## monoclinic Ba$_4$Ge$_2$Se$_4$TeS$_3$ (Pm)
MACE-MPA-0 (machine-learned potential) results
E$_{form}$: -1.36 eV/atom

## monoclinic TaVCN (Cm)
DFT-PBEsol results
E$_{form}$: -0.74 eV/atom

## Al4Sb2AsP (P-42m)
DFT-PBEsol results
remark: doubtful: it includes the strain energy of another functional's geometry
E$_{form}$: -0.26 eV/atom

## ScGeBiTe4 (R3m)
rev-vdW-DF2 results
E$_{form}$: -0.53 eV/atom

## 2H-CdI$_2$
PBE+D3(BJ) results
E$_{form}$: -0.88 eV/atom
measured: formation enthalpy = -203 kJ/mol (CdI2 type)

## Nb3S4 (P63/m)
DFT-r2SCAN results
E$_{form}$: -1.33 eV/atom

## M'-YTaO$_4$
DFT-PBE results
remark: doubtful: it includes the strain energy of another functional's geometry
E$_{form}$: -3.31 eV/atom
measured: formation enthalpy = -2067 kJ/mol (M' monoclinic, powder, 298 K, oxide melt solution calorimetry with literature oxide enthalpies)

## Hg2Zn3S4Se (R3m)
PBEsol+D3 results
remark: doubtful: it includes the strain energy of another functional's geometry
E$_{form}$: -0.52 eV/atom

## triclinic MgHgSi$_2$S$_5$O (P1)
WC results
E$_{form}$: -0.90 eV/atom

## LaYSc2O6 (Cm)
SevenNet-l3i5 (machine-learned potential) results
E$_{form}$: -3.44 eV/atom

## trigonal Cu$_2$InScO$_4$ (P$\bar{3}$m1)
DFT-PBEsol results
E$_{form}$: -1.78 eV/atom

## monoclinic ordered Ge$_{0.5}$Si$_{2.5}$N$_4$ (Pm)
PET-OMAD-S (machine-learned potential) results
E$_{form}$: -1.07 eV/atom

## monoclinic ordered Mg$_5$Al$_{0.5}$In$_{1.5}$ (Cm)
DFT-r2SCAN results
remark: doubtful: it includes the strain energy of another functional's geometry
E$_{form}$: -0.08 eV/atom

## orthorhombic TiNbSi$_4$ (F222)
DFT (LDA) results
remark: doubtful: it includes the strain energy of another functional's geometry
E$_{form}$: -0.64 eV/atom

## B20 CoGe
DFT-PBE results
remark: doubtful: it includes the strain energy of another functional's geometry
E$_{form}$: -0.11 eV/atom

## orthorhombic AlB$_2$N$_3$ (Imm2)
PET-OMAD-S+D3(BJ) (machine-learned potential) results
E$_{form}$: -1.26 eV/atom

## monoclinic Y$_2$Cl$_3$ (C2/m)
PET-MAD-S 1.6 (machine-learned potential) results
E$_{form}$: -2.18 eV/atom

## rhombohedral GaS (R$\bar{3}$m), sheet, 1-layer
r2SCAN+rVV10 results
remark: doubtful: it includes the strain energy of another functional's geometry
E$_{form}$: -0.76 eV/atom

## Al3In2As3Sb2 (Cm)
LAK results
remark: doubtful: it includes the strain energy of another functional's geometry
E$_{form}$: -0.38 eV/atom

## monoclinic AgCuF$_4$ (P2$_1$/c)
DFT (LDA) results
E$_{form}$: -1.42 eV/atom

## B1 SrTe
DFT-PBEsol results
E$_{form}$: -1.74 eV/atom

## orthorhombic TiGaSb (Fdd2)
MACE-MPA-0 (machine-learned potential) results
E$_{form}$: -0.34 eV/atom

## In2Al2GaAs4Sb (Cm)
DFT-PBE results
E$_{form}$: -0.31 eV/atom

## rhombohedral Bi$_4$Te$_2$Se (R$\bar{3}$m)
DFT-PBE results
remark: doubtful: it includes the strain energy of another functional's geometry
E$_{form}$: -0.23 eV/atom